First-principles data

Calculations on HfWO4 in P21/c (+1% uniaxial strain along [010]) with MACE-MPA-0 (machine-learned potential) yield an E_strain of 0.300 meV atom⁻¹ and an applied uniaxial stress (σ > 0 for tension) of 0.742 GPa.

Calculations on rutile NbO2 in P42/mnm with GGA-PBEsol yield a DOS near E_F (about ±0.2 eV) of 0.498 states/eV per atom.

With GGA-PBE, we obtain for Mg3Zn4O7 in R3m ((11-20)-plane biaxial strain: +2%) a cell volume per atom of 12.6 Å3/atom.

With LDA (VWN), we obtain for MoSeTe in R3m a harmonic mean of the directional hole effective masses of 1.069 m_0.

Calculations on HfTiC2 in P4/mmm with MACE-MPA-0 (machine-learned potential) yield an elastic tensor component C44 of 173.8 GPa, a Voigt-Reuss-Hill Poisson ratio ν_VRH of 0.191, a v_L (polycrystal) of 7.457 km s⁻¹, a v_t (polycrystal) of 4.611 km s⁻¹ and a Debye temperature (elastic) of 669.4 K.

Calculations on tetragonal barium titanate with GGA-PBE yield a softest optical mode frequency at q = 0 (negative if unstable) of -132.9 cm⁻¹, an orientationally averaged electronic relative permittivity ε_r,∞ of 5.829, a polarization-averaged long-wavelength refractive index of 2.414 and an optical birefringence (extraordinary minus ordinary) of -0.223. Experimentally, BaTiO3 (P4mm) has an electronic permittivity of 5.3 (tetragonal perovskite, single crystal, ellipsometry), a refractive index of 2.4 (average index) and a size of the birefringence of 0.064 (single crystal, at 600 nm).

With GGA-PBE, we obtain for TaNbN2 in Ama2 a lattice constant a of 5.783 Å, a lattice constant b of 5.911 Å, a c of 10.24 Å, a volumetric mass density of 11.46 g/cm³, a mean nearest-neighbour (NN) spacing of 2.229 Å and a minimum first-shell coordination distance d_min of Ta of 2.224 Å.

Calculations on Mn6SnGeC2 in P4/mmm with LDA (remark: doubtful: it includes the strain energy of another functional's geometry) yield an E_form of -0.05 eV atom⁻¹.

With r²SCAN, we obtain for LiSbTe2 in P-3m1 (uniaxial strain ∥ [0001]: -2%) a cell volume per atom of 28.4 Å3/atom.

Calculations on VZn3 in Pm-3m (-4.5% biaxial strain in the (001) plane) with GGA-PBE (remark: without LO-TO splitting) yield a maximum zone-center phonon frequency (no LO-TO splitting) of 295 cm⁻¹.

With bond-order (force field), we obtain for Cd2SeTe in R3m ((0001)-plane biaxial strain: -3%) a cell volume per atom of 29.6 Å3/atom.

With PET-MAD-S 1.6 (machine-learned potential), we obtain for W3Mo3PtAg in Pmmm a cell volume per atom of 15.6 Å3/atom.

With LDA, we obtain for potassium hexabromoplatinate(IV) in Fm-3m (pressure: 2 GPa) (remark: doubtful) a harmonic mean of the directional hole effective masses of 0.769 m_0.

With rigid-ion Morse (force field), we obtain for Sr2ZrSnO6 in I4/m ((110)-plane biaxial strain: +2%) an E_strain of 11.78 meV atom⁻¹ and a mean in-plane stress σ_∥ (positive = tensile) of 6.541 GPa.

With GGA-PBE, we obtain for NbTaCSi in R3m a DOS near E_F (about ±0.2 eV) of 0.674 states/eV per atom and an average Fermi velocity of 4.958 10⁵ m/s.

With CHGNet 0.3.0 (machine-learned potential), we obtain for B2 RuAl in Pm-3m (+1.5% biaxial strain in the (001) plane) (remark: without LO-TO splitting) a maximum zone-center phonon frequency (no LO-TO splitting) of 168 cm⁻¹.

With r²SCAN+rVV10, we obtain for monoclinic MnSb2S4 (+1.5% biaxial strain parallel to (001), zero out-of-plane strain) a mean nearest-neighbour (NN) spacing of 2.503 Å, a minimum first-shell coordination distance d_min of Mn of 2.497 Å and a maximum distance from Mn to its first-shell neighbors of 2.659 Å.

With GGA-PBE, we obtain for Si5C3 in P-43m ((001)-plane biaxial strain: -1.5%) a softest optical mode frequency at q = 0 (negative if unstable) of 242.8 cm⁻¹.

With PBE+U, we obtain for VSO3F in P21/c a lattice constant a of 5.022 Å, a lattice constant b of 5.366 Å, a c of 12.12 Å and a cell angle beta (conventional cell) of 104.5 deg.

Calculations on HgBe4Te5 in I-4m2 with SevenNet-l3i5 (machine-learned potential) yield a cell volume per atom of 25.3 Å3/atom.

With GGA-PBEsol, we obtain for GaAl3O6 in Cm a lattice constant a of 11.82 Å, a lattice constant b of 3.057 Å, a c of 5.294 Å, a volumetric mass density of 4.333 g/cm³, a mean nearest-neighbour (NN) spacing of 1.883 Å and a cell angle beta (conventional cell) of 98.60 deg.

Calculations on Y3FeAs3 in Cmce with GGA-PBE yield a total magnetic moment per atom of 0.29 Bohr magnetons per atom.

With r²SCAN+rVV10, we obtain for AsSbSeTe2 in Cm a computed min. direct gap of 0.270 eV.

Calculations on Ti2CuAl in Cmmm with optB88-vdW yield a cell volume per atom of 15.3 Å3/atom.

Calculations on Ba3SeTe2 in P-6m2 with rev-vdW-DF2 yield a softest optical mode frequency at q = 0 (negative if unstable) of 43.19 cm⁻¹.

With r²SCAN, we obtain for WCrO6 in Cmmm a volumetric mass density of 4.961 g/cm³, a mean nearest-neighbour (NN) spacing of 1.816 Å, a lattice constant a of 7.201 Å, a lattice constant b of 12.43 Å, a c of 7.446 Å and a mean Cr-site bond distance (CN = 6) of 1.815 Å.

With PBE+D3(BJ), we obtain for AlGaPAs in Pmc21 (+2.4% shear strain between [001] and [010]) a conduction-band effective mass of 0.24 m_0.

Calculations on Ag2V3S6Te in P-62m (uniaxial strain ∥ [1-100]: +2.4%) with r²SCAN yield a cell volume per atom of 18.0 Å3/atom. As measured, unstrained Ag2V3S6Te (P-62m) has a volume of 17.74 Å³/atom (293 K, diffraction).

With SevenNet-l3i5 (machine-learned potential), we obtain for In2BiSe4 in P4/nnc a softest optical mode frequency at q = 0 (negative if unstable) of 20.54 cm⁻¹.

Calculations on a 2D slab of Pb2SSe with LAK (remark: doubtful) yield an IP of 4.34 eV.

With PET-OMat-S (machine-learned potential), we obtain for magnesium sulfide in Fm-3m (fixed MgSe cell) a v_L (polycrystal) of 5.900 km s⁻¹, a v_t (polycrystal) of 3.653 km s⁻¹ and a Debye temperature (elastic) of 435.5 K.

With PET-OMat-S (machine-learned potential), we obtain for Mn2NiGaN in P4/mmm an E_form of -0.30 eV atom⁻¹.